Computed values

Formula, Space group, Case, Functional, Remark, Result, experimental value
Al2SeS, -, "2D sheet, +2% equibiaxial in-plane strain", DFT (PBE), -, lowest optical phonon frequency at Γ (imaginary shown as negative) 74.01 1/cm, -
NbBSi2, R3m, -, PET-OMat-S (machine-learned potential), doubtful: it relaxed to a cell whose proportions differ from the given one's by over 8%, ΔEf 0.11 eV/atom, -
Sc3AlO6, Cm, at 4 gigapascals, DFT (PBE), -, V/N 11.8 Å3/atom, -
phenacite-type Ge3N4, -, -1.5% strain applied along the [0001] axis, DFT (PBEsol), -, a-axis length 8.121 Å; c-axis length 3.052 Å; theoretical density 5.220 g/cc; average nearest-neighbor distance 1.839 Å; shortest center-to-vertex distance in the Ge coordination polyhedron 1.838 Å; largest Ge–ligand distance in the first coordination shell 1.858 Å, "unstrained Ge3N4 (P63/m): a = 8.032 Å (powder diffraction); unstrained Ge3N4 (rhombohedral, R-3): density 5.29 g/cm³ (X-ray)"
TaSnTe4, P-6m2, -, rev-vdW-DF2, -, theoretical bandgap energy 0.00 eV, -
MgAl, Fd-3m, -, PBE+D4, -, D(E) averaged from about 0.4 eV below to about 0.4 eV above EF 0.409 states/eV per atom, -
Co3NiCu3Ag, P-6m2, -, PET-OMat-S (machine-learned potential), -, C44 45.26 GPa, -
As3N5, Imm2, "(100) plane strained biaxially by +2.4%, remaining dimensions unchanged", DFT (LDA), -, theoretical smallest valence-to-conduction band gap at the same k-point 1.670 eV, -
Sr2HfTiO6, P4/mmm, -3% strain applied along the [100] axis, DFT (PBEsol), -, electron band mass 0.58 m_0, -
CdGeO2, P4/nmm, -, r2SCAN+rVV10, -, V/N 14.3 Å3/atom, -
wurtzite MgTe, P63mc, -, DFT (r2SCAN), -, C33 62.49 GPa; C44 11.70 GPa, -
ScInN2, R-3m, -, DFT (LDA), -, electron band mass 0.70 m_0, -
W2Si3C5, R3m, -1% strain applied along the [0001] axis, DFT (PBEsol), -, mean lateral strain ε_lat 0.253 %, -
HfTiS4, P-4m2, -, revPBE, -, mh* (harmonic average over directions) 0.296 m_0, -
TaNbAl10, P312, +2.25% (0001) biaxial strain, rev-vdW-DF2, -, V/N 16.7 Å3/atom, -
HfZr2TiO8, I-4, +2% strain applied along the [001] axis, DFT (PBEsol), -, mh* (harmonic average over directions) 1.571 m_0; E(ε) − E(0) 3.413 meV/atom; stress along the uniaxial loading direction (positive for tension) 5.271 GPa, -